Calculated properties

GW (G₀W₀@PBEsol) gives alpha-strontium metasilicate (C2/c) (+1.2% biaxial strain parallel to (001)) a computed smallest valence-to-conduction band gap at the same k-point of 7.080 eV.
HSE06 gives pseudocubic Si3P4 (P-43m) a computed smallest valence-to-conduction band gap at the same k-point of 1.123 eV.
r2SCAN gives ZnNaAs (P-6m2) a computed smallest valence-to-conduction band gap at the same k-point of 0.779 eV.
DD-PBE0 predicts that GaAlIn2Se6 (P1) has a computed smallest valence-to-conduction band gap at the same k-point of 1.892 eV.
HSE06 gives AlBN2 (P-4m2) (-1% biaxial strain parallel to (001)) a computed smallest valence-to-conduction band gap at the same k-point of 4.546 eV.
optB88-vdW gives HgLiCl3 (C2/m) a computed smallest valence-to-conduction band gap at the same k-point of 2.140 eV.
AK13 predicts that Cd4ZnS2Se3 (R3m) has a computed smallest valence-to-conduction band gap at the same k-point of 2.042 eV.
Measurements on Mg2SiO4 (forsterite, Pnma) find an optical gap of 7.5 eV (single crystal, onset of absorption, possibly excitonic, band gap may be higher, optical transmission). LAK gives Mg2SiO4 (P-3m1) a computed smallest valence-to-conduction band gap at the same k-point of 5.759 eV.
In experiments on unstrained Se (P3221), the smallest direct gap is 1.95 eV (at an unstated temperature). r2SCAN+rVV10 predicts that trigonal Se (P3121) (-0.8% biaxial strain in the (11-20) plane) has a computed smallest valence-to-conduction band gap at the same k-point of 1.261 eV.
r2SCAN gives SnLaRbBr6 (P312) (+2% biaxial (11-20) strain at constant perpendicular cell length) a computed smallest valence-to-conduction band gap at the same k-point of 3.475 eV.
r2SCAN+rVV10 predicts that In2CdCu2Se3S2 (Cm) has a computed smallest valence-to-conduction band gap at the same k-point of 0.191 eV.
B1WC predicts that ScZrTaO6 (P42nm) (+2.4% biaxial strain in the (001) plane, other dimensions held) has a computed smallest valence-to-conduction band gap at the same k-point of 4.716 eV.
HSE06 gives Ge9Si5 (R3m) a computed smallest valence-to-conduction band gap at the same k-point of 1.295 eV.
HSE06 predicts that Ge3Si5 (R3m) has a computed smallest valence-to-conduction band gap at the same k-point of 1.513 eV.
B3LYP predicts that LuBaO6Br (P312) (fixed BaLuO6I cell) has a computed smallest valence-to-conduction band gap at the same k-point of 2.987 eV.
Measurements on unstrained ZnSnO3 (R-3) find a band gap of 3.7 eV (powder, optical absorption). LDA predicts that ilmenite-type ZnSnO3 (R-3) (+2.4% uniaxial strain along [0001]) has a computed smallest valence-to-conduction band gap at the same k-point of 1.591 eV.
DD-PBE0 predicts that gallium niobate (GaNbO4) (C2/m) (+0.75% biaxial strain parallel to (001)) has a computed smallest valence-to-conduction band gap at the same k-point of 5.994 eV.
B3LYP gives Hf5Ti2C7 (R3m) a computed smallest valence-to-conduction band gap at the same k-point of 1.920 eV, a Hill-averaged shear modulus GH of 52.80 GPa, a Hill Young's modulus EH of 142.6 GPa, a C11 of 235.5 GPa, a C12 of 139.7 GPa and a C13 of 119.5 GPa.
r2SCAN+D3(BJ) predicts that Zn5S3Se2 (R3m) has a computed smallest valence-to-conduction band gap at the same k-point of 2.038 eV.
LDA gives AlCdAsSe (R3m) a computed smallest valence-to-conduction band gap at the same k-point of 0.839 eV.
GW (G₀W₀@r2SCAN) gives CdAs2 (I4122) a computed smallest valence-to-conduction band gap at the same k-point of 1.413 eV.
LMBJ predicts that Cd4HgS4Se (R3m) has a computed smallest valence-to-conduction band gap at the same k-point of 1.368 eV.
GLLB-SC gives ScAlN2 (R3m) (+2% biaxial strain in the (0001) plane) a computed smallest valence-to-conduction band gap at the same k-point of 5.586 eV.
GLLB-SC predicts that Zn3Cd3SeTe5 (P3m1) (at p = 0.5 GPa) has a computed smallest valence-to-conduction band gap at the same k-point of 0.816 eV.
r2SCAN gives Hf2SnSiO8 (C2/m) a computed smallest valence-to-conduction band gap at the same k-point of 2.649 eV.
HSE06 gives ScBiSbInO6 (R3) (at p = 2 GPa) a computed smallest valence-to-conduction band gap at the same k-point of 4.197 eV.
vdW-DF3-opt2 predicts that Ga5In2P3As4 (R3m) has a computed smallest valence-to-conduction band gap at the same k-point of 0.373 eV.
GW (G₀W₀@r2SCAN) gives ZnCdTe2 (Pmm2) (-1% biaxial strain parallel to (001)) a computed smallest valence-to-conduction band gap at the same k-point of 1.900 eV.
HISS+SOC predicts that yavapaiite-type BaGeP2O8 has a computed smallest valence-to-conduction band gap at the same k-point of 8.046 eV.
MS2 gives AlSiP (P3m1) a computed smallest valence-to-conduction band gap at the same k-point of 2.435 eV.
HSE06 predicts that orthorhombic cesium tin bromide has a computed smallest valence-to-conduction band gap at the same k-point of 3.393 eV.
MGGAC predicts that PbHf3O8 (P-43m) has a computed smallest valence-to-conduction band gap at the same k-point of 3.317 eV.